* iron germanide [No. 221]: MACE-MPA-0 (machine-learned potential) K0 202 GPa [measured: FeGe (cubic B20, P213): bulk modulus = 135 GPa (230 K, high-pressure synchrotron powder diffraction)]
* RbNaCdO2 (001) surface [No. 15], 4.8 Å thick: BEEF-vdW electron affinity 2.18 eV
* HfTa3C4 [No. 139], vanadium dopant on a Ta site (site 1 of 2), 1/12 substitution: DFT-LDA (remark: doubtful: it includes the strain energy of another functional's geometry) ΔE_sub 0.78 eV
* HfTa4CN3 [No. 8]: vdW-DF-cx (remark: doubtful: it includes the strain energy of another functional's geometry) ΔEf -1.23 eV/atom
* Ca2MgIn3Zn8 [No. 115]: MS0 (remark: doubtful: it includes the strain energy of another functional's geometry) ΔEf -0.13 eV/atom
* V3PO7 (11-20) surface [No. 160], 4.0 Å thick: hybrid DFT (HSE06) ionisation energy 4.82 eV
* Ba2GeO2S2 [P21/m], (010) surface, 6.1 Å film: DFT (PBEsol) electron affinity 2.20 eV
* HfZr2Se3Te2S [No. 8]: N12-SX computed E_gap 0.31 eV
* TiP2O6F2 [No. 147], Sb_P defect, 1/6 substitution: r2SCAN+rVV10 ΔE_sub 4.84 eV
* Sn3PtS5Se3 [No. 6], N_S defect (site 1 of 5), 1/10 substitution: r2SCAN+D3(BJ)-ATM ΔE_sub 3.01 eV
* YScAlN3 [No. 8]: MACE-MPA-0 (machine-learned potential) V/N 12.0 Å^3/atom
* BaP3 [C2/m], Sb substituting for P (3-fold site), 1 in 24: optB86b-vdW (remark: doubtful: it includes the strain energy of another functional's geometry) ΔE_sub 0.76 eV
* MgZn4Se5 [No. 82]: r2SCAN+D4+SOC harmonic mean of the directional hole effective masses 0.315 m_0
* Hf4CN (010) surface [No. 65], 7.5 Å thick: MACE-MPA-0 (machine-learned potential) surface energy 1.96 J/m^2
* La6SnBi [No. 123], neutral Bi_La defect (next to 2 Bi, 8 La and 2 Sn), calculated in a cell of 32 atoms: DFT (r2SCAN) DOS within ~0.4 eV of EF 1.124 states/eV per atom
* Cs2TlSb [Imm2], (100) surface, 9.2 Å film: hybrid DFT (HSE06) surface energy 0.17 J/m^2
* BaLaCuO4 [No. 107], neutral Vac_O defect (next to 1 Cu and 1 La), 35-atom host supercell, chemical potentials taken from the elemental phases: SevenNet-0 (machine-learned potential) E_form 1.95 eV
* W2Mo3S10 [Cm], sheet, 1 layer: r2SCAN+D3(BJ) ΔEf -0.96 eV/atom
* BaScAuSe3 [No. 11]: hybrid DFT (HSE06) density ρ 6.622 g/cm^3, average nearest-neighbor distance ⟨dNN⟩ 2.753 angstrom, lattice parameter a 8.292 angstrom, b 4.115 angstrom, unit-cell parameter c 9.468 angstrom, β angle of the conventional unit cell 107.0 degrees
* Sc4Ta2B3C [P1]: DFT (PBEsol) ΔEf -0.32 eV/atom
* PbSe [P63/mmc]: MACE-MPA-0 (machine-learned potential) isotropic shear modulus μ (Hill approximation) 18.63 GPa, VRH-averaged elastic modulus E 48.91 GPa, c11 59.29 GPa, c12 30.68 GPa, c13 32.99 GPa, c33 85.44 GPa [measured: PbSe (Fm-3m): Young's modulus = 64.8 GPa; PbSe (rock salt, Fm-3m): shear modulus = 25.3 GPa (ultrasonic sound velocity)]
* La2Rh3ZnP4 [No. 115], neutral Vac_Rh defect (5-fold site), 30-atom host supercell, chemical potentials taken from the elemental phases: r2SCAN+SOC (remark: doubtful: it includes the strain energy of another functional's geometry) E_form 2.07 eV
* GaAl6P3As4 [No. 2], neutral Vac_As defect (next to 4 Al and 2 Ga), calculated in a cell of 28 atoms: DFT (r2SCAN) average outward displacement of the defect's nearest neighbors 0.185 angstrom, maximum host-atom displacement 0.248 angstrom
* AlCu, film with its surfaces parallel to the (010) planes, thickness ≈ 8 Å, indices referred to the ordered cell, In substituted for the outermost Al: optB86b-vdW workfunction 4.40 eV
* La2AuSb4 [No. 115], neutral Sb_Au defect, calculated in a cell of 28 atoms: DFT (r2SCAN) DOS within ~0.4 eV of EF 0.371 states/eV per atom
* titanium trisulfide [No. 11], Rh_S defect (site 2 of 3), 1/24 substitution: r2SCAN+D3(BJ) ΔE_sub 1.67 eV
* davemaoite (calcium metasilicate) [No. 221], Gd_Ca defect, 1/8 substitution: MS-B86bl (remark: doubtful) net spin magnetisation per cell 6.605 Bohr magnetons, largest atomic spin magnetic moment 6.406 Bohr magnetons
* Ti2WRu (110) surface [No. 123], 4.3 Å thick: r2SCAN+SOC surface energy 2.58 J/m^2
* InGa2As2Sb (100) surface [No. 44], 6.3 Å thick: DFT (PBEsol) ionisation energy 4.79 eV
* FeCo3 (10-10) surface [No. 164], 6.4 Å thick: DFT (PBEsol) DOS within ~0.2 eV of EF 1.106 states/eV per atom, spin polarisation of the electronic states near the Fermi level -58.80 %, largest atomic spin magnetic moment 2.757 Bohr magnetons
* Ti2Pt2Pd [No. 127]: DFT (PBEsol) softest optical mode frequency at q = 0 (negative if unstable) 50.89 cm⁻¹
* RbLiSe [P4/nmm], (100) surface, 6.8 Å film: SCAN electron affinity 1.80 eV